According to r2SCAN meta-GGA, Sc3Al2N5 (Immm) has a calculated E_gap of 0.98 eV.
According to DFT (PBEsol), CaHfAg7Hg3 (No. 6) has a density ρ of 11.48 g/cm^3, a mean nearest-neighbour distance of 2.882 Å, a cell parameter a of 5.174 Å, a b-axis length of 4.810 Å, a lattice parameter c of 9.155 Å and a β (conventional cell) of 90.38 deg.
According to PBE+SOC, SrTiO3 (No. 160) has a volume of 12.3 A^3/atom. Experiment gives SrTiO3 (Pm-3m) a volume of 11.91 Å³/atom (diffraction).
At the PBE+D3(BJ) level, CdCl2 (No. 166) (+4.5% biaxial strain in the (0001) plane) shows a low-frequency dielectric constant of 7.8.
According to PET-MAD-S 1.6 (machine-learned potential), In4TeSe2S (P3m1) (P3m1 order with 0% unlike pairs) (remark: doubtful: it includes the strain energy of another functional's geometry) has a total energy with respect to the P3m1 configuration with 25% unlike-atom pairs of -1.092 meV per atom.
At the DFT (PBEsol) level, LaMgGa (No. 187) shows a density ρ of 5.205 g/cm^3, a mean nearest-neighbour distance of 2.961 Å, a cell parameter a of 4.802 Å, a lattice parameter c of 3.721 Å and an average distance from the Mg site to its 3 nearest neighbors of 2.772 Å.
At the r2SCAN+rVV10 level, ZrC (Fm-3m) (on the lattice of TaC) shows a bulk elastic modulus of 419 GPa. When unstrained ZrC (rock salt, Fm-3m) is measured, the bulk modulus is 223 GPa (single crystal, from measured single-crystal elastic constants).
According to Stillinger-Weber (force field), ordered Cd0.8Zn0.2Se (No. 119) (+0.8% uniaxial strain along [001]) has a volume of 26.7 A^3/atom.
According to DFT (PBEsol), trigonal Y2O2S (+2% biaxial strain in the (11-20) plane) has a hole conductivity effective mass (directional harmonic mean) of 0.866 m₀.
At the DFT (PBE) level, GaVO4 (No. 65) shows a transverse sound velocity vt of the polycrystalline aggregate of 4.258 km s⁻¹ and an elastic-constant Debye temperature TD of 650.6 K.
At the DFT (PBE) level, a sheet of PbS shows a CBM depth below vacuum of 2.83 eV.
At the DFT (PBE) level, alpha-NaS (P-62m) (-3% uniaxial strain along [1-100]) shows a hole conductivity effective mass (directional harmonic mean) of 1.044 m₀, a strain energy of 3.062 meV per atom and a stress along the uniaxial loading direction (positive for tension) of -1.293 GPa.
At the PET-OMAD-S (machine-learned potential) level, Sn3STe2 (P3m1) (P3m1 order with 33% unlike pairs) shows a volume of 28.3 A^3/atom.
According to GLLB-SC, ScNbO4 (No. 115) (remark: doubtful) has a conduction-band effective mass of 0.94 m₀.
At the DFT (PBE) level, YAlO3 (No. 9) shows an average distance from the Y site to its 5 nearest neighbors of 2.270 Å.
According to r2SCAN+SOC, B2 AlRu has a volume of 13.3 A^3/atom. Experimentally, AlRu (Pm-3m) has a volume of 13.39 Å³/atom (diffraction).
According to DFT-LDA, Ba2TaIrO6 (No. 123) (+1.5% biaxial strain in the (001) plane) has a calculated E_gap of 0.00 eV.
At the PBE+D3 level, MgZn5O6 (No. 156) (-1% biaxial strain in the (0001) plane) (remark: doubtful: the differences between the cells may be largely numerical noise or rounding) shows a conduction-band effective mass of 0.20 m₀.
According to r2SCAN meta-GGA, CdHgZn2S4 (Cm) has a conduction-band effective mass of 0.15 m₀.
According to SCAN, PbAl2ZrO6 (No. 123) has a lowest zone-centre optic mode frequency (negative when imaginary) of -249.2 cm^-1.
At the r2SCAN meta-GGA level, RbC8 (Fddd) (remark: doubtful) shows a lattice parameter c of 22.56 Å. In experiments on it, a = 4.94, c = 22.73 Å (KC8 type, on the paper's own axes).
According to DFT (PBEsol), ScTiN2 (No. 123) (at 15 GPa) has a density of states within about 0.2 eV of the Fermi energy of 0.268 states/eV per atom and an avg. Fermi velocity vF of 7.006 10⁵ m/s.
At the DFT (PBEsol) level, Hg4Zn4S5Se3 (Cm) (+3% uniaxial strain along [100]) shows a d_max from Hg to its first coordination shell of 2.652 Å and an average Poisson strain of -1.039 %.
At the PET-OMat-S (machine-learned potential) level, PtCuNi (No. 216) shows a longitudinal sound speed in the polycrystalline material of 3.602 km s⁻¹, a transverse sound velocity vt of the polycrystalline aggregate of 0.561 km s⁻¹ and an elastic-constant Debye temperature TD of 77.87 K.
At the MACE-MPA-0 (machine-learned potential) level, TaSi4C5 (P3m1) shows a lowest zone-centre optic mode frequency (negative when imaginary) of 83.33 cm^-1.
At the DFT (PBEsol) level, ScGa2Al2N5 (No. 1) (remark: doubtful: it includes the strain energy of another functional's geometry) shows a formation energy from the elements of -0.96 eV/atom.
According to DFT (PBEsol), SiGe3O8 (Immm) (+3% biaxial strain in the (001) plane) (remark: doubtful) has a calculated E_gap of 1.49 eV.
At the r2SCAN meta-GGA level, HfV4C3 (P63/mmc) (at 7.5 GPa) shows a calculated E_gap of 0.00 eV.
At the DFT (PBEsol) level, wurtzite InAs (P63mc) (remark: doubtful) shows a G_VRH of 24.21 GPa, a VRH Young's modulus of 63.40 GPa, a C11 of 90.05 GPa, a C12 of 44.62 GPa, a C13 of 30.53 GPa and a C33 of 107.3 GPa. As measured, InAs (F-43m) has a shear modulus of 28 GPa and a Young's modulus of 76 GPa (polycrystal).
According to r2SCAN meta-GGA, Ti3O5 (No. 12) has a volume of 10.9 A^3/atom. Experiment gives Ti3O5 (C2/m) a volume of 10.93 Å³/atom (diffraction).
At the DFT (PBE) level, alpha-GeTe (R3m) shows a G_VRH of 24.05 GPa, a VRH Young's modulus of 58.00 GPa, a C11 of 87.27 GPa, a C12 of 17.59 GPa and a C13 of 18.24 GPa. When it is measured, the shear modulus is 20 GPa (resonant ultrasound spectroscopy at room temperature) and the Young's modulus is 50.9 GPa (resonant ultrasound spectroscopy at room temperature).
At the DFT (PBE) level, RbCaBr2I (No. 51) (+1.2% uniaxial strain along [001]) shows a cell parameter a of 8.404 Å, a b-axis length of 5.700 Å, a lattice parameter c of 8.595 Å, a density ρ of 3.325 g/cm^3, a mean nearest-neighbour distance of 3.086 Å and a shortest Rb–neighbor distance in the first coordination shell of 3.703 Å.